Computed values

Within HSE06, hexagonal MgInP₃O₉ in No. 188 is found to have a calculated band-gap energy of 4.2 eV.
CdZnSe2 in P3m1 was studied in r2SCAN+rVV10, where its calculated E_g (direct) equals 1.17 eV. When CdZnSe2 (alloy, F-43m) is measured, the band gap is 2.1 eV (experimental value quoted from Adachi's 2009 compilation).
Within isotropic Eliashberg theory in PBEsol, trigonal KAuGeH in No. 156 is found to have an isotropic Migdal–Eliashberg critical temperature of 1.1 K.
Within r2SCAN, FeRh4Ir in P4/mmm is found to have a calculated density of 13.45 g cm⁻³, an energy relative to competing phases of 47 meV/atom, an atomization energy per atom of 5.64 eV atom⁻¹ and a D(E_F) of 0.98 per eV per atom.
Within r2SCAN, for the best-conducting or the mean polarisation, BaNiGe in Pnma is found to have a lowest plasmon excitation energy (polarization-averaged or polarized along the best-conducting direction) of 10.64 eV.
half-Heusler TiIrAs (temperature: 300) was studied in r2SCAN, where its largest principal value of the r2SCAN BTE lattice thermal conductivity tensor at room temperature equals 25.08 W m-1 K-1, its smallest eigenvalue of the κ_L tensor at room temperature (r2SCAN-BTE) equals 25.08 W m-1 K-1, its κ_L anisotropy (max/min) at room temperature from the r²SCAN phonon BTE equals 1.00, its directionally averaged lattice thermal conductivity κ_l at room temperature for a monoisotopic composition (Peierls–Boltzmann equation, r2SCAN) equals 25.44 W m-1 K-1, its r2SCAN Boltzmann-equation mean phonon linewidth relative to frequency at room temperature equals 0.4 % and its proportion of κ_L due to wave-like phonon tunnelling at room temperature (Boltzmann equation, r2SCAN) equals 0.0 %.
tetragonal thallium pertechnetate was studied in DD-r2SCANH with spin-orbit coupling, where its DD-r2SCANH minimum direct gap minus fundamental gap equals 0.09 eV.
Within a learned potential, at 300 K with vibrations, on a structure that the potential relaxed and DFT didn't, cubic Li₄MgRh₆Sb₆ in No. 229 is found to have a vibrationally corrected equilibrium volume at room temperature (machine learning interatomic potential) of 18.58 A^3/atom.